Computed values

With GGA-PBEsol, we obtain for Ti4CoCu8Al3 (#123) (+0.8% (001) biaxial strain) an ε_zz (z normal to the (001) plane) of -1.161 %. With LAK, we obtain for Ba3Lu2O6 (#139) (remark: doubtful: the cell isn't fully relaxed) a computed direct gap E_g,dir of 2.794 eV. Calculations on LaScO3 (P2/c) with r²SCAN yield a conduction-band effective mass of 1.27 m_e. Calculations on Sn3Pb5O8 (#8) with GGA-PBEsol yield a computed direct gap E_g,dir of 1.510 eV. With HISS, we obtain for CuInTe2 (#31) (-3% (001) biaxial strain) a computed direct gap E_g,dir of 0.727 eV, a strain energy of 11.14 meV per atom and a mean biaxial stress (tension positive) of -2.018 GPa. Experiment gives unstrained CuInTe2 (I-42d) a band gap of 0.95 eV. With HSE, we obtain for RuPdAs (F-43m) (remark: without LO-TO splitting) an ω_max(Γ) of 248 cm-1. With GGA-PBEsol, we obtain for CdHg2ZnTe4 (#82) a modulus of rigidity (Hill average) of 16.11 GPa, an E_Hill of 43.03 GPa, a C11 of 56.36 GPa, a C12 of 37.14 GPa, a C13 of 37.40 GPa and a C33 of 56.87 GPa. With PET-OMAD-S+D3(BJ) (machine-learned potential), we obtain for La2GeBr2 (#166) (remark: without LO-TO splitting) an ω_max(Γ) of 172 cm-1. With MACE-MPA-0 (machine-learned potential), we obtain for K2InBiCl6 (#146) a wavenumber of the lowest-lying optical phonon at the Brillouin zone centre (negative if imaginary) of 45.30 cm-1. With rVV10+U, we obtain for NiMoO4 (#63) (UUDD spin arrangement) a magnetic moment of 0.00 μB per atom. With GGA-PBEsol, we obtain for T′-La2CuO4 ((100)-plane biaxial strain: +1.6%, cell clamped out of plane) a computed band gap of 0.00 eV. With r²SCAN, we obtain for FeRhPd2 (P4/mmm) (on the lattice of FeRhNi2) a nearest-neighbor distance averaged over all atoms of 2.542 Å and a ⟨d⟩ from the Pd site to its 12 NNs of 2.563 Å. Calculations on Ru2Co5Ni (#139) with PET-OMat-S (machine-learned potential) (remark: without LO-TO splitting) yield an ω_max(Γ) of 253 cm-1. Calculations on AgHgSI (#51) (+1.6% (001) biaxial strain) with HSE yield a computed band gap of 2.35 eV. With HSE, we obtain for MgCu2F8 (#97) an energy at which optical absorption first reaches 10 per micrometre of 3.819 eV, a R(589 nm) of 6.896 %, a real refractive index (589 nm) of 1.712, an extinction coefficient at 589 nm of 0.000, a real refractive index (193 nm) of 1.224 and an extinction coefficient at 193 nm of 1.231. Calculations on Pt2CuZn (#65) with PET-OMAD-S (machine-learned potential) yield a bulk modulus K of 193 GPa. Calculations on CrAsSe4 (C2/m) (spins up-up-down) with DFT-LDA yield a largest local magnetic moment (spin contribution) of 2.098 μ_B and an energy relative to the ferromagnetically initialized state of 86.98 meV per Cr atom. With revPBE0, we obtain for BaAg2SiO3Se (#35) (+2% (100) biaxial strain) a computed direct gap E_g,dir of 2.279 eV. With HSE06+D3(BJ), we obtain for HfZrVSe6 (#146) a magnetic moment of 0.11 μB per atom. With LAK, we obtain for wolframite NiWO4 (+2% (010) biaxial strain) a magnetic moment of 0.33 μB per atom. With MACE-MPA-0 (machine-learned potential), we obtain for WPdNi2Ge2 (#99) (under +2.25% shear between [110] and [001]) a strain energy of 1.030 meV per atom and a shear component of the stress tensor of 1.062 GPa. With GGA-PBEsol, we obtain for TiNbNi2Cd2 (#164) an E_form of -0.05 eV/atom. With r²SCAN, we obtain for Cu2CdPbS3Te (#8) an atomic volume of 24.1 Å3/atom. With MS-PBEl, we obtain for Ni2Cu4Al9 (#164) (at 10 gigapascals) a computed band gap of 0.00 eV. With GGA-PBEsol, we obtain for RbBaHgBi (F-43m) a wavenumber of the lowest-lying optical phonon at the Brillouin zone centre (negative if imaginary) of 35.43 cm-1 and an optical birefringence (extraordinary minus ordinary) of 0.000. Calculations on PbSbSe2I (#12) with HSE yield an atomic volume of 33.3 Å3/atom. Calculations on FeSi2 (Cmce) (-1.5% biaxial strain in the (100) plane) with r²SCAN yield a strain energy of 8.721 meV per atom and a mean biaxial stress (tension positive) of -7.828 GPa. With HSE, we obtain for Cs2PdZnBr6 (#139) an E_form of -1.28 eV/atom. Calculations on Ti3Rh (#63) with GGA-PBEsol yield an atomic volume of 15.2 Å3/atom. With r²SCAN, we obtain for PdSe2 (#12) an atomic volume of 20.5 Å3/atom. When PdSe2 (Pbca) is measured, the volume is 21.20 Å³/atom (diffraction). With PET-OMAD-S (machine-learned potential), we obtain for MgZr4N5 (#71) (-1.5% (001) biaxial strain) a strain energy of 8.226 meV per atom and a mean biaxial stress (tension positive) of -7.706 GPa. With HSE, we obtain for RhPdAs (P-62m) a computed band gap of 0.00 eV.